Computed values

crystal, space group, case, theory, remark, volume [Å³ per atom], experiment
ordered W0.5Mo0.5N, P3m1, under uniaxial strain of +3.6% in the [11-20] direction, DFT-PBEsol, -, 10.1, -
Cu3Se2, P-421m, -, PET-MAD-S 1.6 (machine-learned potential), -, 17.3, volume 17.56 Å³/atom (diffraction)
Fe2PBr, P3m1, -, rev-vdW-DF2, not the ground state, 18.8, -
MoNiGe4, R-3m, -, DFT (r2SCAN), -, 16.4, -
SrAl2HfO6, P4/mmm, -, DFT-PBE, -, 10.2, -
VMnAs, P4/nmm, -, DFT-PBE, doubtful, 13.4, volume 14.97 Å³/atom (diffraction)
ZrV2P12, C2/c, -, DFT-PBE, -, 16.8, -
Ir2Sb, Fm-3m, -, DFT-PBEsol, -, 18.0, -
Sr2ZnN2, I4/mmm, (100) plane strained biaxially by +2%, PET-OMAD-S+D3(BJ) (machine-learned potential), -, 18.3, unstrained Sr2ZnN2 (I4/mmm): volume 19.24 Å³/atom (diffraction)
WMoTe4, P-3m1, -, rev-vdW-DF2, -, 25.4, -
Al2Ge4O11, P-1, +1% uniaxial strain along [010], PET-OMat-S+D3(BJ) (machine-learned potential), -, 14.0, -
Cu2GaAlO4, P-3m1, (0001) plane strained biaxially by +1%, DFT-PBE, -, 11.0, -
NiCu3, R-3m, (0001) plane strained biaxially by -2%, MEAM (force field), -, 11.2, -
Ga5BP6, Cm, -, DFT-PBEsol, -, 18.4, -
Co4B3, C2/c, -, PET-OMat-S (machine-learned potential), -, 8.3, -
Sn2CSi5, Cmm2, -2.25% uniaxial strain along [010], revPBE+D3(BJ), -, 19.5, -
ZrTiSi2, Pmc21, +1% uniaxial strain along [001], PET-OMat-S (machine-learned potential), -, 16.5, -
Al3NPSb, Cm, under uniaxial strain of +1% in the [100] direction, PET-MAD-S 1.6 (machine-learned potential), -, 18.5, -
HfZr2Ta3N6, Pmm2, (010) plane strained biaxially by -0.5%, PET-MAD-S 1.6 (machine-learned potential), -, 11.3, -
BaPbSn2O6, Amm2, (001) plane strained biaxially by -0.8%, rev-vdW-DF2, -, 14.0, -
AgSbSe2, P3m1, -, DFT-PBEsol, -, 28.8, -
LaFe2Ge2, I4/mmm, -, RPBE, -, 17.9, -
HgCdSe2, P3m1, at 3 GPa, MS2, -, 27.5, -
Ir2Pd, I4/mmm, +1.6% biaxial strain in the (001) plane, PET-OMat-S (machine-learned potential), -, 15.0, -